compound; space group; case; functional; remark; maximum zone-center phonon frequency (no LO-TO splitting) [1/cm]; observed
CuAu-ordered Ga₀.₅Al₀.₅As; -; biaxial ε∥ = -2.25%, (100) plane; GGA-PBEsol; without LO-TO splitting; 377; -
MgHg₃S₂Se₂; R3m; -; r²SCAN; without LO-TO splitting; 298; -
wurtzite CdS; -; -; HISS+SOC; without LO-TO splitting; 308; CdS (F-43m): highest zone-centre phonon = 246 cm⁻¹ (film, 4.1 nm, 100 K, in situ resonant Raman)
Ag₂Ga₂S₃Te; C2; -; revPBE0; without LO-TO splitting; 342; -
TiNbZn₂; P4/mmm; -; PET-MAD-S 1.6 (machine-learned potential); without LO-TO splitting; 293; -
ordered ZnS₀.₈Te₀.₂; I4̄m2; -; PET-OMAD-S (machine-learned potential); without LO-TO splitting; 313; -
Mg₂Y; P6/mmm; -; GGA-PBEsol; without LO-TO splitting; 256; -
HfTi₂GeO₈; Imm2; -; GGA-PBEsol; without LO-TO splitting; 805; -